Relaxed structures from a DFT study of interstitial Co in HfS2 (P-3m1)

They can include metastable forms and reference structures, such as a clean host or a free molecule. Learned potentials proposed many of the starting structures, and made any amorphous part.

A periodic cell (CoHf18S36, charge -1), relaxed in HSE06 with forces of up to 0.13 eV/Å left:
55
Lattice="10.8913 0 0 5.4457 9.4321 0 0 0 11.7602" pbc="T T T"
Hf 7.256 -0.001 0.021
Hf 5.409 3.119 0.05
Hf 9.103 3.121 0.048
Hf 7.259 6.321 0.042
Hf 10.872 6.281 0.024
Hf 14.52 6.288 0.021
Hf 0.06 0.037 0.098
Hf 3.565 0.032 0.085
Hf 1.81 3.076 0.079
S 3.654 2.113 1.521
S 7.257 2.08 1.466
S 10.859 2.126 1.529
S 5.432 5.243 1.463
S 9.083 5.244 1.471
S 12.7 5.239 1.458
S 7.267 8.34 1.53
S 10.887 8.382 1.46
S 14.516 8.383 1.465
Co 1.805 1.045 2.031
S 1.819 1.05 4.306
S 5.467 1.058 4.413
S 9.066 1.058 4.409
S 3.649 4.206 4.415
S 7.266 4.196 4.441
S 10.883 4.207 4.415
S 5.451 7.319 4.414
S 9.084 7.32 4.416
S 12.71 7.337 4.425
Hf 12.711 3.156 5.809
Hf 9.087 9.429 5.804
Hf 16.333 9.429 5.802
Hf 5.449 3.143 5.864
Hf 9.086 3.143 5.861
Hf 7.267 6.295 5.869
Hf 10.9 6.293 5.863
Hf 14.521 6.295 5.859
Hf 12.714 9.429 5.852
S 3.607 2.081 7.247
S 10.921 2.081 7.248
S 7.264 8.419 7.25
S 7.267 2.091 7.288
S 5.446 5.243 7.291
S 9.085 5.24 7.292
S 12.713 5.225 7.277
S 10.883 8.396 7.273
S 14.541 8.395 7.275
S 1.811 1.044 10.292
S 12.696 7.331 10.349
S 5.437 1.042 10.368
S 9.088 1.044 10.376
S 3.626 4.189 10.369
S 7.263 4.195 10.403
S 10.891 4.183 10.366
S 9.068 7.346 10.364
S 5.45 7.353 10.377

A periodic cell (CoHf18S36, charge -1, net moment 2 μB), relaxed in HSE06:
55
Lattice="10.8913 0 0 5.4457 9.4321 0 0 0 11.7602" pbc="T T T"
Hf 0.026 0.025 0.048
Hf 3.606 0.023 0.035
Hf 7.259 0.012 0.01
Hf 14.514 6.291 0.001
S 7.259 2.103 1.412
S 5.439 5.24 1.421
S 9.08 5.242 1.418
S 12.704 5.224 1.433
S 10.886 8.387 1.442
S 14.52 8.389 1.446
S 3.699 2.127 1.468
S 10.819 2.141 1.474
S 7.263 8.328 1.49
Co 1.81 1.101 2.132
S 1.821 1.031 4.448
S 5.437 1.047 4.439
S 9.087 1.049 4.444
S 3.624 4.183 4.437
S 7.266 4.192 4.446
S 10.903 4.188 4.44
S 5.455 7.34 4.446
S 9.079 7.34 4.442
S 12.707 7.337 4.422
Hf 5.452 3.139 5.876
Hf 9.076 3.139 5.879
Hf 12.711 3.172 5.914
Hf 3.63 6.284 5.857
Hf 7.266 6.281 5.886
Hf 10.9 6.287 5.866
Hf 9.119 9.406 5.917
Hf 12.707 9.427 5.857
Hf 16.301 9.405 5.91
S 3.634 2.082 7.318
S 7.262 2.077 7.315
S 10.893 2.079 7.309
S 5.437 5.231 7.312
S 9.087 5.23 7.306
S 12.713 5.247 7.324
S 7.26 8.373 7.314
S 10.918 8.359 7.331
S 14.503 8.359 7.328
S 1.81 1.041 10.3
S 5.435 1.042 10.329
S 9.089 1.041 10.333
S 3.631 4.216 10.314
S 7.26 4.207 10.3
S 10.889 4.212 10.306
S 12.705 7.346 10.331
S 5.448 7.365 10.344
S 9.069 7.355 10.335
Hf 1.812 3.125 11.738
Hf 5.435 3.144 11.733
Hf 9.082 3.146 11.728
Hf 7.258 6.28 11.738
Hf 10.892 6.29 11.758

A periodic cell (CoHf18S36, charge +2, net moment 1 μB), relaxed in HSE06:
55
Lattice="10.8913 0 0 5.4457 9.4321 0 0 0 11.7602" pbc="T T T"
Hf 9.067 3.218 0.025
Hf 12.735 3.222 0.026
Hf 7.256 6.316 0.042
Hf 14.539 6.322 0.045
Hf 3.664 0.087 0.066
Hf 7.252 0.082 0.064
Hf 5.454 3.207 0.093
Hf 10.899 6.348 0.052
S 10.898 2.09 1.435
S 3.618 2.162 1.497
S 7.293 2.158 1.494
S 5.453 5.318 1.503
S 9.075 5.295 1.47
S 12.72 5.296 1.472
S 10.9 8.445 1.489
S 7.155 8.5 1.485
S 14.64 8.498 1.487
Co 0.002 0.002 2.936
S 1.701 0.938 4.386
S 9.185 0.936 4.388
S 5.442 0.991 4.384
S 3.62 4.141 4.402
S 7.266 4.14 4.403
S 10.887 4.118 4.37
S 5.443 7.346 4.438
S 9.049 7.278 4.379
S 12.724 7.274 4.376
Hf 1.801 3.114 5.828
Hf 5.442 3.087 5.821
Hf 9.086 3.119 5.831
Hf 3.606 6.214 5.848
Hf 7.274 6.217 5.848
Hf 10.888 6.229 5.781
Hf 12.678 9.349 5.808
Hf 9.09 9.355 5.809
Hf 5.439 9.359 6.08
S 3.599 2.018 7.217
S 7.285 2.012 7.214
S 10.887 8.315 7.231
S 10.891 2.092 7.317
S 5.44 5.191 7.254
S 9.095 5.185 7.255
S 12.679 5.185 7.253
S 7.323 8.306 7.319
S 14.454 8.304 7.316
S 1.886 1.132 10.318
S 9.017 1.131 10.313
S 5.45 7.344 10.317
S 5.454 1.121 10.402
S 10.901 4.245 10.38
S 3.662 4.25 10.381
S 7.246 4.251 10.378
S 9.056 7.424 10.419
S 12.742 7.419 10.417
Hf 10.9 0.077 11.553

A periodic cell (CoHf18S36, charge +2, net moment 3 μB), relaxed in HSE06:
55
Lattice="10.8913 0 0 5.4457 9.4321 0 0 0 11.7602" pbc="T T T"
Hf 3.664 0.062 0.017
Hf 7.248 0.061 0.017
Hf 9.058 3.197 0.026
Hf 12.736 3.202 0.024
Hf 7.263 6.302 0.017
Hf 10.894 6.337 0.024
Hf 14.529 6.308 0.015
Hf 5.454 3.189 0.078
S 10.895 2.036 1.424
S 7.18 8.473 1.413
S 14.613 8.475 1.417
S 3.621 2.13 1.477
S 7.284 2.127 1.479
S 5.45 5.308 1.475
S 9.076 5.282 1.455
S 12.717 5.286 1.453
S 10.9 8.439 1.455
Co 0.002 0.002 2.937
S 5.441 0.997 4.419
S 10.89 4.128 4.398
S 3.624 4.15 4.42
S 7.265 4.154 4.418
S 9.057 7.309 4.394
S 12.72 7.305 4.396
S 5.447 7.4 4.449
S 1.728 0.961 4.457
S 9.161 0.964 4.46
Hf 5.447 3.1 5.85
Hf 3.605 6.233 5.85
Hf 7.284 6.239 5.847
Hf 10.887 6.246 5.795
Hf 1.811 3.129 5.858
Hf 9.078 3.134 5.857
Hf 9.093 9.374 5.856
Hf 12.677 9.374 5.856
Hf 5.441 9.385 6.161
S 3.612 2.044 7.26
S 7.278 2.042 7.261
S 5.445 5.222 7.256
S 9.088 5.212 7.274
S 12.687 5.214 7.271
S 10.889 8.32 7.274
S 10.89 2.122 7.358
S 7.32 8.308 7.359
S 14.458 8.305 7.354
S 1.883 1.13 10.279
S 9.02 1.128 10.274
S 5.451 7.314 10.276
S 5.452 1.116 10.36
S 3.654 4.222 10.363
S 7.253 4.224 10.36
S 10.897 4.215 10.378
S 9.063 7.394 10.373
S 12.729 7.392 10.372
Hf 10.9 0.051 11.473

A periodic cell (CoHf18S36, charge +3), relaxed in DD-RSH-CAM:
55
Lattice="10.8913 0 0 5.4457 9.4321 0 0 0 11.7602" pbc="T T T"
Hf 3.669 0.032 0.083
Hf 7.247 0.029 0.083
Hf 1.868 3.148 0.086
Hf 9.036 3.146 0.087
Hf 7.246 6.247 0.088
Hf 3.657 6.256 0.091
Hf 10.896 6.285 0.091
Hf 5.451 3.142 0.15
S 10.895 1.91 1.508
S 9.069 5.231 1.511
S 12.723 5.232 1.512
S 10.898 8.393 1.512
S 7.107 8.475 1.509
S 14.683 8.475 1.515
S 3.625 2.084 1.555
S 7.285 2.08 1.553
S 5.452 5.257 1.557
Co 0.002 0.002 2.938
S 10.889 4.178 4.317
S 9.057 7.356 4.32
S 12.716 7.351 4.319
S 1.657 0.963 4.36
S 5.442 1.044 4.362
S 9.235 0.961 4.367
S 3.618 4.203 4.359
S 7.271 4.205 4.362
S 5.444 7.524 4.366
Hf 10.89 6.294 5.723
Hf 5.444 3.152 5.781
Hf 9.095 3.191 5.785
Hf 12.686 3.183 5.782
Hf 7.306 6.291 5.786
Hf 14.471 6.285 5.787
Hf 9.094 9.406 5.79
Hf 12.671 9.403 5.79
Hf 10.882 0.002 6.168
S 3.586 2.081 7.173
S 7.301 2.075 7.172
S 5.44 5.299 7.169
S 9.093 5.256 7.208
S 12.68 5.257 7.203
S 10.889 8.363 7.207
S 10.893 2.196 7.316
S 7.342 8.347 7.319
S 14.438 8.342 7.316
S 1.903 1.092 10.315
S 9.001 1.089 10.316
S 5.448 7.24 10.313
S 5.452 1.072 10.427
S 3.659 4.181 10.432
S 7.248 4.18 10.426
S 10.902 4.138 10.464
S 9.04 7.361 10.46
S 12.755 7.354 10.46
Hf 0.015 0 11.466

A periodic cell (CoHf18S36, charge +3, net moment 2 μB), relaxed in DD-RSH-CAM:
55
Lattice="10.8913 0 0 5.4457 9.4321 0 0 0 11.7602" pbc="T T T"
Hf 3.66 0.017 0.004
Hf 7.248 0.013 0.003
Hf 1.849 3.158 0.007
Hf 9.054 3.15 0.009
Hf 3.639 6.262 0.01
Hf 7.256 6.261 0.011
Hf 10.898 6.284 0.027
Hf 5.446 3.145 0.067
S 10.895 2.006 1.402
S 7.188 8.431 1.401
S 14.605 8.43 1.404
S 3.621 2.085 1.472
S 7.28 2.083 1.471
S 9.07 5.234 1.455
S 12.719 5.236 1.458
S 5.451 5.259 1.476
S 10.896 8.393 1.451
Co 0.002 0.002 2.937
S 5.444 1.043 4.423
S 3.621 4.2 4.415
S 7.271 4.202 4.418
S 10.89 4.177 4.397
S 9.061 7.353 4.401
S 12.72 7.35 4.401
S 1.737 1.006 4.468
S 9.154 1.004 4.474
S 5.445 7.431 4.472
Hf 5.443 3.152 5.846
Hf 10.894 6.291 5.806
Hf 9.086 3.175 5.863
Hf 12.702 3.173 5.864
Hf 7.288 6.286 5.864
Hf 14.491 6.277 5.866
Hf 9.092 9.423 5.87
Hf 12.68 9.418 5.87
Hf 10.889 0.005 6.175
S 3.619 2.099 7.274
S 7.272 2.096 7.274
S 5.445 5.261 7.272
S 9.093 5.255 7.289
S 12.684 5.255 7.291
S 10.889 8.364 7.292
S 10.892 2.177 7.377
S 7.326 8.353 7.378
S 14.458 8.351 7.372
S 1.885 1.085 10.259
S 5.451 1.071 10.341
S 9.016 1.083 10.256
S 3.657 4.18 10.342
S 7.248 4.182 10.344
S 5.449 7.26 10.259
S 10.896 4.176 10.362
S 9.069 7.339 10.359
S 12.722 7.337 10.359
Hf 0.009 0.001 11.46

A periodic cell (CoHf18S36, charge +2, net moment 3 μB), relaxed in DD-RSH-CAM with forces of up to 0.11 eV/Å left:
55
Lattice="10.8913 0 0 5.4457 9.4321 0 0 0 11.7602" pbc="T T T"
Hf 3.662 0.036 0.001
Hf 7.246 0.034 0.002
Hf 1.85 3.171 0.005
Hf 9.05 3.164 0.009
Hf 3.637 6.28 0.003
Hf 7.26 6.274 0.006
Hf 10.893 6.303 0.023
Hf 5.45 3.156 0.079
S 10.895 2.014 1.39
S 9.07 5.245 1.449
S 12.723 5.248 1.448
S 7.183 8.447 1.386
S 10.899 8.415 1.446
S 14.609 8.449 1.393
S 3.615 2.098 1.476
S 7.285 2.096 1.477
S 5.448 5.28 1.471
Co 0.002 0.002 2.936
S 5.443 1.021 4.427
S 3.618 4.188 4.425
S 7.271 4.19 4.425
S 10.894 4.155 4.402
S 9.057 7.34 4.398
S 12.727 7.338 4.395
S 1.732 0.987 4.481
S 9.158 0.989 4.487
S 5.444 7.421 4.483
Hf 5.446 3.134 5.85
Hf 10.894 6.279 5.794
Hf 9.082 3.162 5.867
Hf 12.705 3.157 5.87
Hf 7.29 6.271 5.865
Hf 14.49 6.265 5.868
Hf 9.095 9.403 5.872
Hf 12.68 9.399 5.871
Hf 5.44 9.417 6.194
S 3.619 2.076 7.274
S 7.273 2.075 7.271
S 5.444 5.248 7.269
S 9.098 5.244 7.282
S 12.683 5.242 7.284
S 10.89 8.345 7.287
S 10.893 2.164 7.379
S 7.329 8.336 7.381
S 14.452 8.332 7.381
S 1.89 1.104 10.252
S 5.45 1.09 10.346
S 9.011 1.1 10.252
S 5.449 7.272 10.255
S 3.66 4.193 10.351
S 7.243 4.193 10.351
S 10.895 4.188 10.365
S 9.067 7.361 10.362
S 12.722 7.361 10.361
Hf 10.901 0.02 11.439

A periodic cell (CoHf18S36, charge -1), relaxed in DD-RSH-CAM:
55
Lattice="10.8913 0 0 5.4457 9.4321 0 0 0 11.7602" pbc="T T T"
Hf 0.032 0.019 0.022
Hf 3.602 0.013 0.026
Hf 1.82 3.11 0.028
Hf 3.625 6.278 0.015
Hf 10.894 6.286 0.012
Hf 12.696 9.43 0.013
S 7.25 2.091 1.429
S 5.443 5.231 1.425
S 9.073 5.236 1.422
S 3.719 2.13 1.502
S 10.807 2.105 1.49
S 12.702 5.216 1.465
S 7.237 8.29 1.479
S 10.879 8.38 1.46
S 14.521 8.379 1.452
Co 1.828 1.037 2.121
S 1.811 1.066 4.439
S 5.448 1.064 4.433
S 9.087 1.059 4.439
S 3.631 4.198 4.437
S 7.27 4.201 4.446
S 10.896 4.201 4.436
S 5.459 7.355 4.437
S 9.073 7.351 4.428
S 12.71 7.351 4.424
Hf 7.261 0.006 5.856
Hf 5.45 3.149 5.88
Hf 9.082 3.149 5.884
Hf 12.711 3.185 5.907
Hf 3.636 6.294 5.855
Hf 7.267 6.293 5.884
Hf 10.892 6.298 5.857
Hf 9.109 9.423 5.89
Hf 16.313 9.42 5.906
S 3.628 2.096 7.314
S 7.264 2.095 7.312
S 10.907 2.097 7.317
S 5.442 5.248 7.31
S 9.089 5.249 7.312
S 12.71 5.269 7.318
S 7.271 8.393 7.312
S 10.907 8.381 7.318
S 14.509 8.377 7.318
S 5.435 1.027 10.32
S 9.086 1.035 10.332
S 1.82 1.05 10.286
S 3.607 4.187 10.319
S 7.267 4.186 10.294
S 10.903 4.184 10.328
S 5.441 7.347 10.331
S 9.081 7.343 10.319
S 12.704 7.328 10.332
Hf 5.428 3.133 11.73
Hf 9.067 3.138 11.736
Hf 7.257 6.274 11.724

A periodic cell (CoHf18S36, charge -1, net moment 2 μB), relaxed in DD-RSH-CAM:
55
Lattice="10.8913 0 0 5.4457 9.4321 0 0 0 11.7602" pbc="T T T"
S 3.676 2.104 1.411
S 7.259 2.087 1.415
S 10.855 2.092 1.428
S 5.448 5.226 1.421
S 9.078 5.229 1.423
S 12.702 5.184 1.404
S 7.254 8.346 1.422
S 10.848 8.389 1.4
S 14.55 8.388 1.396
Co 1.85 1.066 2.355
S 12.705 7.345 4.427
S 5.408 1.049 4.466
S 9.105 1.051 4.476
S 3.599 4.171 4.471
S 7.261 4.203 4.458
S 10.929 4.184 4.474
S 5.457 7.375 4.474
S 9.075 7.378 4.47
S 1.813 1.05 4.605
Hf 7.255 0.011 5.864
Hf 5.453 3.15 5.899
Hf 9.073 3.155 5.896
Hf 3.635 6.29 5.863
Hf 7.265 6.293 5.906
Hf 10.891 6.298 5.874
Hf 12.712 3.217 6.028
Hf 9.145 9.404 6.015
Hf 16.266 9.395 6.006
S 7.263 2.091 7.335
S 5.439 5.24 7.331
S 9.079 5.24 7.323
S 3.651 2.101 7.38
S 10.871 2.095 7.362
S 12.709 5.297 7.372
S 14.469 8.349 7.372
S 7.256 8.363 7.367
S 10.941 8.351 7.376
S 1.81 1.054 10.22
S 7.27 4.205 10.249
S 5.471 1.071 10.275
S 9.06 1.068 10.275
S 3.652 4.212 10.272
S 10.87 4.212 10.264
S 5.453 7.321 10.279
S 9.07 7.314 10.266
S 12.714 7.341 10.309
Hf 12.703 3.151 11.626
Hf 9.086 9.421 11.621
Hf 16.317 9.418 11.633
Hf 5.48 3.162 11.714
Hf 9.048 3.158 11.719
Hf 7.263 6.242 11.72
Hf 3.627 6.271 11.747
Hf 10.894 6.284 11.737
Hf 12.697 9.429 11.749

A periodic cell (CoHf18S36, charge +2, net moment 1 μB), relaxed in DD-RSH-CAM with forces of up to 0.11 eV/Å left:
55
Lattice="10.8913 0 0 5.4457 9.4321 0 0 0 11.7602" pbc="T T T"
Hf 3.665 0.072 0.02
Hf 7.255 0.075 0.029
Hf 9.066 3.206 0.014
Hf 12.734 3.212 0.009
Hf 3.646 6.316 0.019
Hf 7.265 6.313 0.013
Hf 10.898 6.345 0.031
Hf 5.458 3.197 0.089
S 10.902 2.061 1.402
S 7.181 8.486 1.412
S 14.632 8.489 1.427
S 3.616 2.141 1.481
S 7.295 2.142 1.487
S 5.457 5.319 1.484
S 9.076 5.289 1.454
S 12.723 5.29 1.456
S 10.902 8.45 1.464
Co 0.002 0.002 2.936
S 1.709 0.947 4.445
S 5.439 0.986 4.41
S 3.618 4.145 4.418
S 7.266 4.147 4.419
S 10.884 4.117 4.39
S 9.045 7.294 4.385
S 12.725 7.294 4.393
S 9.16 0.949 4.462
S 5.44 7.375 4.471
Hf 5.444 3.091 5.842
Hf 10.883 6.239 5.785
Hf 9.086 9.36 5.845
Hf 1.804 3.12 5.854
Hf 9.076 3.123 5.861
Hf 3.607 6.224 5.864
Hf 7.275 6.231 5.86
Hf 12.676 9.363 5.854
Hf 5.432 9.37 6.167
S 3.606 2.03 7.253
S 7.272 2.032 7.264
S 5.443 5.199 7.274
S 9.091 5.201 7.28
S 12.675 5.2 7.274
S 10.882 8.312 7.271
S 10.89 2.113 7.366
S 7.321 8.304 7.37
S 14.449 8.299 7.372
S 1.893 1.137 10.261
S 9.02 1.131 10.265
S 5.452 7.323 10.267
S 5.459 1.125 10.363
S 3.665 4.236 10.359
S 7.249 4.235 10.354
S 10.899 4.238 10.359
S 9.069 7.404 10.369
S 12.736 7.405 10.38
Hf 10.91 0.066 11.467

A periodic cell (CoHf18S36, charge +1, net moment 2 μB), relaxed in DD-RSH-CAM:
55
Lattice="10.8913 0 0 5.4457 9.4321 0 0 0 11.7602" pbc="T T T"
Hf 3.666 0.027 0.01
Hf 7.244 0.023 0.012
Hf 1.854 3.167 0.002
Hf 9.053 3.163 0.004
Hf 3.638 6.27 0.013
Hf 7.264 6.267 0.009
Hf 10.901 6.295 0.03
Hf 5.453 3.149 0.065
S 10.897 2.03 1.408
S 7.204 8.432 1.418
S 14.598 8.434 1.425
S 3.625 2.095 1.472
S 7.283 2.094 1.477
S 9.074 5.24 1.451
S 12.72 5.242 1.454
S 5.453 5.262 1.476
S 10.9 8.39 1.453
Co 0.002 0.002 2.937
S 1.743 1.002 4.448
S 5.441 1.046 4.421
S 3.621 4.194 4.419
S 7.267 4.196 4.423
S 10.888 4.174 4.397
S 9.058 7.342 4.396
S 12.716 7.34 4.401
S 9.137 1.004 4.455
S 5.444 7.406 4.466
Hf 5.44 3.141 5.843
Hf 10.888 6.287 5.809
Hf 9.077 3.169 5.864
Hf 12.704 3.166 5.86
Hf 7.288 6.273 5.869
Hf 14.487 6.269 5.872
Hf 9.097 9.413 5.861
Hf 12.675 9.409 5.863
Hf 16.329 9.422 6.115
S 3.612 2.086 7.274
S 7.271 2.081 7.272
S 9.094 5.244 7.293
S 12.678 5.245 7.295
S 5.44 5.252 7.278
S 10.887 8.354 7.295
S 10.889 2.152 7.352
S 7.31 8.348 7.359
S 14.462 8.346 7.364
S 1.879 1.09 10.27
S 5.455 1.082 10.339
S 9.031 1.088 10.274
S 3.663 4.191 10.338
S 7.247 4.192 10.341
S 5.452 7.283 10.282
S 10.901 4.184 10.356
S 9.069 7.355 10.362
S 12.729 7.35 10.359
Hf 0.012 0.014 11.518

A periodic cell (CoHf18S36, net moment 1 μB), relaxed in DD-RSH-CAM:
55
Lattice="10.8913 0 0 5.4457 9.4321 0 0 0 11.7602" pbc="T T T"
S 3.654 2.096 1.396
S 7.255 2.084 1.421
S 10.872 2.087 1.4
S 5.438 5.229 1.421
S 9.079 5.235 1.427
S 12.699 5.188 1.396
S 7.254 8.36 1.397
S 10.845 8.386 1.394
S 14.557 8.388 1.396
Co 1.847 1.057 2.377
S 12.706 7.35 4.423
S 5.408 1.051 4.473
S 9.116 1.054 4.479
S 3.599 4.176 4.473
S 7.264 4.206 4.455
S 10.931 4.179 4.475
S 5.459 7.387 4.478
S 9.077 7.39 4.476
S 1.809 1.057 4.622
Hf 7.263 0.017 5.859
Hf 5.454 3.159 5.9
Hf 9.073 3.161 5.898
Hf 3.635 6.295 5.857
Hf 7.264 6.291 5.902
Hf 10.893 6.294 5.865
Hf 12.714 3.226 6.037
Hf 9.144 9.41 6.029
Hf 16.264 9.398 6.024
S 7.261 2.098 7.331
S 5.435 5.254 7.33
S 9.083 5.253 7.324
S 3.652 2.116 7.386
S 10.875 2.11 7.372
S 12.713 5.311 7.37
S 7.257 8.374 7.373
S 10.948 8.36 7.368
S 14.466 8.358 7.376
S 1.808 1.038 10.22
S 5.485 1.057 10.276
S 9.056 1.061 10.281
S 3.662 4.204 10.268
S 7.268 4.184 10.263
S 10.86 4.195 10.261
S 5.462 7.296 10.28
S 9.066 7.291 10.263
S 12.709 7.328 10.306
Hf 12.705 3.163 11.608
Hf 9.096 9.412 11.602
Hf 16.304 9.408 11.611
Hf 5.475 3.155 11.726
Hf 9.043 3.161 11.733
Hf 7.263 6.231 11.73
Hf 3.62 6.272 11.745
Hf 10.893 6.279 11.732
Hf 12.697 9.414 11.753

A periodic cell (CoHf18S36, charge -1), relaxed in r2SCAN+rVV10 with forces of up to 0.17 eV/Å left:
55
Lattice="10.8913 0 0 5.4457 9.4321 0 0 0 11.7602" pbc="T T T"
Hf 7.263 0.018 0.012
Hf 5.417 3.122 0.045
Hf 9.084 3.112 0.034
Hf 3.651 6.276 0.014
Hf 7.245 6.304 0.032
Hf 10.874 6.273 0.014
Hf 0.042 0.021 0.071
Hf 3.583 0.019 0.061
Hf 1.81 3.092 0.055
S 12.712 5.23 1.447
S 10.892 8.385 1.445
S 3.645 2.105 1.51
S 7.254 2.084 1.473
S 10.865 2.115 1.513
S 5.434 5.233 1.47
S 9.079 5.236 1.457
S 7.265 8.345 1.515
S 14.52 8.38 1.453
Co 1.806 1.04 2.053
S 1.824 1.054 4.326
S 5.457 1.066 4.421
S 9.07 1.062 4.422
S 3.648 4.203 4.421
S 7.265 4.204 4.444
S 10.885 4.211 4.424
S 5.456 7.328 4.42
S 9.075 7.329 4.418
S 12.711 7.34 4.442
Hf 12.713 3.157 5.825
Hf 5.448 9.43 5.819
Hf 9.086 9.43 5.821
Hf 7.261 0.01 5.86
Hf 5.45 3.15 5.871
Hf 9.081 3.152 5.869
Hf 3.641 6.29 5.864
Hf 7.266 6.299 5.875
Hf 10.888 6.298 5.869
S 3.612 2.086 7.26
S 7.266 2.103 7.3
S 10.917 2.086 7.258
S 5.455 5.244 7.304
S 9.077 5.245 7.304
S 12.71 5.236 7.28
S 7.266 8.417 7.267
S 10.884 8.399 7.285
S 14.534 8.396 7.277
S 1.807 1.036 10.299
S 5.437 1.049 10.358
S 9.092 1.043 10.355
S 3.633 4.177 10.357
S 7.264 4.191 10.383
S 10.878 4.173 10.356
S 5.453 7.348 10.358
S 9.059 7.33 10.358
S 12.711 7.335 10.356
